La3AuC in C2/m, #12 by r2SCAN meta-GGA => volume 27.2 Å³ per atom
Ba2NbO4 in P21/c by r2SCAN meta-GGA => volume 18.5 Å³ per atom
K2TlNp2O7 in Cc, #9 by r2SCAN meta-GGA => volume 17.0 Å³ per atom
Ca8ZnIn2 in Immm, #71 by r2SCAN meta-GGA => volume 32.6 Å³ per atom
trigonal Cs3Sb2Cl9 in P321, #150 by revTPSS => volume 35.6 Å³ per atom [experiment: volume 33.68 Å³/atom (diffraction)]
K2AmO3 in C2/m, #12 by r2SCAN meta-GGA => volume 17.1 Å³ per atom
CaBiF6 in C2/m, #12 by r2SCAN+rVV10 => volume 15.6 Å³ per atom
CrGeOS in P1, #1 by r2SCAN meta-GGA => volume 17.6 Å³ per atom
Sr5Bi2As in Pnma, #62 by r2SCAN+rVV10 => volume 35.7 Å³ per atom
IrMoSe4 in P1, #1 by r2SCAN+rVV10 => volume 21.5 Å³ per atom
BaLa2 in I4/mmm, #139 by r2SCAN meta-GGA => volume 45.7 Å³ per atom
IrSb3 in Im-3 by revTPSS => volume 25.0 Å³ per atom [experiment: volume 24.76 Å³/atom (diffraction)]
Li2IrO3 in P-1, #2 by r2SCAN meta-GGA => volume 8.9 Å³ per atom
Ca5Ge2As in I4/mcm, #140 by r2SCAN meta-GGA => volume 26.6 Å³ per atom
SrLaZn3 in Cmcm by r2SCAN meta-GGA => volume 25.8 Å³ per atom
Cs3BiF7 in Cm, #8 by r2SCAN meta-GGA => volume 23.2 Å³ per atom
BaLa2Pt in R3m, #160 by r2SCAN meta-GGA => volume 41.7 Å³ per atom
KTeF6 in R-3m, #166 by r2SCAN meta-GGA => volume 16.0 Å³ per atom
Th3SnN3 in C2/m, #12 by r2SCAN meta-GGA => volume 22.0 Å³ per atom
Ba4Al5 in P6_3/mmc, #194 by r2SCAN meta-GGA => volume 32.1 Å³ per atom
Y3Al2Ge2 in Immm, #71 by r2SCAN meta-GGA => volume 22.6 Å³ per atom
Rb5Re2N6 in C2/c, #15 by r2SCAN meta-GGA => volume 23.5 Å³ per atom
SbSBr in Pnma, #62 by revTPSS => volume 27.7 Å³ per atom [experiment: volume 26.01 Å³/atom (diffraction)]
MgCoFeO4 in P4_122, #91 by r2SCAN+U => volume 10.1 Å³ per atom
C10H16Eu2Mo4N2O22 in P1, #1 by r2SCAN+U+rVV10 => volume 10.2 Å³ per atom